Computed values

Calculations on a neutral P interstitial in Ba2P7Br (P21/m) (40-atom cell, from the pure elements) with HSE (remark: doubtful: it includes the strain energy of another functional's geometry) yield a ΔEf of 2.09 eV. Calculations on the (001) surface of LaIrIn4 (Pmma) (t_film = 7.4 Å) with vdW-DF-C09 yield a work function φ of 3.18 eV. Calculations on the (010) surface of Sc6NiZn5 (Cmmm) (t_film = 13.9 Å) with HISS yield a work function φ of 3.89 eV. Calculations on TaV2Ru (F-43m) with PET-OMat-S (machine-learned potential) yield a volume per atom of 14.6 Å^3/atom. With HISS, we obtain for Hf substituting for Zr in YZr2Pt9 (P4/mmm) (1 in 4) a density of electronic states g(E) within roughly 0.4 eV on either side of the Fermi level of 0.272 states/eV per atom. Calculations on CdSn5Se6 (C2/m) with HSE yield a computed min. direct gap of 0.408 eV. Calculations on the (110) surface of Mg2AuAg (Fm-3m) (t_film = 13.9 Å) with r²SCAN yield a work function φ of 4.10 eV. With HSE, we obtain for the (11-20) surface of LuSF (R-3m) (t_film = 5.8 Å) a CBM depth below vacuum of 2.32 eV. Calculations on zinc telluride (P6422) with r²SCAN yield an a of 4.297 Å and a c-axis length of 9.723 Å. Calculations on BaMgS2 (Pnma) with HSE yield an a of 7.255 Å, a b lattice parameter of 4.128 Å, a c-axis length of 14.04 Å, a mass per unit volume of 3.566 g/cc, an average nearest-neighbour interatomic distance of 2.626 Å and a closest atom–atom distance of 2.420 Å. Calculations on Ni substituting for Ru (next to 4 Al, 1 Pt, 5 Ru and 4 Ti) in TiRu2Pt2Al3 (P4mm) (1 in 8) with GGA-PBEsol yield a density of electronic states g(E) within roughly 0.4 eV on either side of the Fermi level of 0.392 states/eV per atom. With GGA-PBEsol, we obtain for neutral interstitial C (C_i) in W3GaAl3Ge2 (C2) (27 atoms per supercell, pure elements as reference) a ΔEf of 2.18 eV. With MS1, we obtain for Sn4Ge4Se5Te3 (Pm) a me* of 0.22 m_e. With EAM (force field), we obtain for the (110) surface of ZrTiMoPd (F-43m) (6.8 Å film) a surface energy γ of 1.65 J/m2. Calculations on Sb on the P site (Sb_P) in MgPt5P (P4/mmm) (1/4 substitution) with AM05 yield a density of electronic states g(E) within roughly 0.4 eV on either side of the Fermi level of 0.438 states/eV per atom. With DFT-LDA, we obtain for Y2VIrRh2 (C2/m) a computed bandgap of 0.00 eV. Calculations on vanadium on the Ta site in TiTaCo2Al4 (P4mm) (1/4 substitution) with vdW-DF3-opt1 yield a substitution energy of 0.18 eV. Calculations on TaPtCu4 (F-43m) with r²SCAN-L (remark: doubtful: it includes the strain energy of another functional's geometry) yield a ΔHf of -0.16 eV per atom. Calculations on the (101) surface of Pb2SSe (P4/nmm) (12.3 Å film) with HSE03 yield a computed bandgap of 1.13 eV. Experiment gives bulk PbS0.5Se0.5 (alloy, Fm-3m) a band gap of 0.33 eV (300 K). With r²SCAN, we obtain for Sn on the Bi site (Sn_Bi) in Rb2KAu3Bi2 (R-3m) (1/8 substitution) (remark: doubtful) a substitution energy of 0.39 eV. Calculations on the (0001) surface of VPd3 (P63/mmc) (t_film = 4.4 Å) with r²SCAN yield a net magnetization of 0.54 Bohr magnetons per atom. Calculations on a neutral vacant As site (Va_As) (8-fold site) in Hf2GeAs3 (P-4m2) (24-site supercell) with AM05 yield a density of electronic states g(E) within roughly 0.4 eV on either side of the Fermi level of 0.372 states/eV per atom. With MACE-MPA-0 (machine-learned potential), we obtain for AuInBi (P3m1) an elastic stiffness constant C44 of 15.43 GPa, a Hill-averaged Poisson ratio of 0.395, a longitudinal sound velocity vl (polycrystalline) of 2.564 km/s, a transverse sound velocity vt of the polycrystalline aggregate of 1.070 km/s and a θD from the mean sound velocity of 119.6 K. Calculations on the (010) surface of PbCdOCl2 (P21/c) (t_film = 6.0 Å) with GGA-PBEsol yield a CBM depth below vacuum of 3.54 eV. With r²SCAN, we obtain for the (010) surface of Pd4Au7 (P-1) (t_film = 9.7 Å) a work function φ of 5.12 eV. Calculations on the (110) surface of ScHfIrPd (F-43m) (t_film = 11.5 Å) with GGA-PBEsol yield a work function φ of 3.92 eV. Calculations on a neutral vacant Pt site (Va_Pt) (11-fold site) in Pt5SnP (P4/mmm) (28-site supercell) with rev-vdW-DF2 yield a density of electronic states g(E) within roughly 0.4 eV on either side of the Fermi level of 0.373 states/eV per atom. Calculations on Sc15Mo3N16F2 (P-1) (close pair) with DFT-LDA yield a density of electronic states g(E) within roughly 0.4 eV on either side of the Fermi level of 0.294 states/eV per atom. With GGA-PBEsol, we obtain for neutral interstitial Li (Li_i) in ilmenite-type CoMnO3 (40-site supercell) a density of electronic states g(E) within roughly 0.4 eV on either side of the Fermi level of 0.506 states/eV per atom, a spin polarization around the Fermi energy of 77.40 %, a net magnetic moment of the simulation cell (spin only) of 1 μB and a largest on-site spin moment of 2.365 μB. With HSE, we obtain for Ru2IrSi3 (P4/mmm) a computed bandgap of 0.00 eV. Calculations on Zr2NiP2 (P63/mmc) with N12 yield a computed bandgap of 0.00 eV. With HSE, we obtain for the (001) surface of LiInSi2O6 (C2/c) (5.1 Å film) a CBM depth below vacuum of 4.09 eV.